Computed values

ZnCa3O4 (#65)
functional: MACE-MPA-0 (machine-learned potential)
remark: without LO-TO splitting
top optical phonon: 491 cm-1

Al3P2Sb (#119), -1% biaxial strain parallel to (001)
functional: r2SCAN
energy relative to the unstrained cell: 1.769 meV/atom
mean in-plane stress, positive in tension: -1.233 GPa

In2HgZn3Y6 (#107)
functional: PBEsol
volume: 24 Å³/atom

BaAg2SiSe4 (I-42m), +0.5% biaxial strain in the (001) plane
functional: LDA
volume: 25 Å³/atom

ordered MgIn0.5Ga0.5 (#123)
functional: r2SCAN
lattice constant a: 3.161 Å
lattice constant c: 8.259 Å
density: 4.690 g/cm³
mean distance to the nearest neighbour: 2.972 Å

Ag3SnF7 (Cm)
functional: DD-PBE0
calculated smallest direct gap: 4.278 eV

Sr6HfO8 (Fm-3m)
functional: PBEsol
energy of formation: -3.0 eV/atom

KCsH4N2 (#6)
functional: rMS-RPBEl
remark: doubtful: it includes the strain energy of another functional's geometry
energy of formation: -0.2 eV/atom

AuK2Rb2ICl2 (#10)
functional: PBEsol
shear modulus (Hill average): 6.95 GPa
Young's modulus (Hill average): 17.91 GPa
highest zone-centre vibration of the computed cell: 134.7 cm⁻¹
energy of mixing from Rb4AuICl2 and K4AuICl2 in the P2/m structure: 8.853 meV/atom
Poisson's ratio (Hill average): 0.288
longitudinal speed of sound in a polycrystal: 2.560 km/s

CdBe5S5Se (P3m1)
functional: PBEsol
bulk modulus: 84 GPa

Cu4CdSrO6 (#25), +3.6% biaxial strain parallel to (001)
functional: AM05+U
density of states within about 0.4 eV of the Fermi level: 0.309 states/eV per atom

RhLiRb2Br6 (#164)
functional: DD-r2SCANH
calculated band gap: 4.2 eV

V5Ge (#65), under 10 GPa
functional: MACE-MPA-0 (machine-learned potential)
remark: without LO-TO splitting
top optical phonon: 281 cm-1

SrSbNO2 (#46)
functional: mBEEF
energy of formation: -1.5 eV/atom

LiAuZr (#107)
functional: PBEsol
volume: 17 Å³/atom

LaScO3 (P63/mmc)
functional: PBEsol
lowest optical phonon at the zone centre (negative if imaginary): 77.94 cm⁻¹
mean electronic relative permittivity: 4.491
long-wavelength refractive index (mean over directions): 2.119
birefringence (extraordinary less ordinary index): 0.044
expt.: LaScO3 (Pnma): refractive index 2.15 (film, ellipsometry at 400 nm)

Al7As5Sb2 (#160), under 6 GPa
functional: PET-OMat-S (machine-learned potential)
volume: 23 Å³/atom

OsMnSi4 (#123)
functional: HSE06
bulk modulus: 206 GPa

SrPb2S3 (#71), constrained to the Ba2SrS3 lattice
functional: PBEsol
lowest optical phonon at the zone centre (negative if imaginary): -77.81 cm⁻¹

ordered Zn0.5Cd0.5At2 (#82), SL with (m, n) = (1, 1)
functional: mTASK
mean electron mass: 0.40 m_e

GaAl3PAs3 (Amm2), -1.5% biaxial strain in the (001) plane
functional: r2SCAN
volume: 22 Å³/atom

TaNb2V2N5 (P3m1)
functional: BEEF-vdW
energy of formation: -1.0 eV/atom

ZnAg2SiSe4 (#82)
functional: r2SCAN+D3(BJ)-ATM
volume: 24 Å³/atom

Sn2Ni3Cu3 (#69), +3% biaxial strain parallel to (100)
functional: PBEsol
remark: doubtful
energy relative to the unstrained cell: 8.168 meV/atom